DFT results

optB88-vdW run on sodium lutetium sulfide (R3̄m) finished: lattice constant a = 3.889 Å, lattice constant c = 19.788 Å [experiment: a = 3.885, c = 19.87 Å (α-NaFeO2 type, X-ray diffraction)]
DFT (r2SCAN) run on Ag8GeS6 (Pna21) finished: volume = 20.1 Å³ per atom [experiment: volume = 19.99 Å³/atom (diffraction)]